Simulation summary

| Crystal | Symmetry | Case | Functional | Result | observed |
|---|---|---|---|---|---|
| demicheleite-(Cl) (BiSCl) | Pnma | - | optB86b-vdW | ΔEf -0.8 eV/atom | formation enthalpy = -207.5 kJ/mol (powder, 298 K, decomposition pressure measurements) |
| KF | Fm-3m, no. 225 | - | rev-vdW-DF2 | atomic volume 19 A^3/atom | volume = 19.11 Å³/atom (diffraction) |
| Na2Be4(B2O5)(BO3)2 | P1, no. 1 | on the r2SCAN structure | G₀W₀@HSE06 | computed bandgap 9.0 eV | - |
| wolframite-type MgWO4 | P2/c | - | r2SCAN0 | ΔEf -2.6 eV/atom | formation enthalpy = -345.2 kcal/mol, or -2.495 eV/atom (298 K) |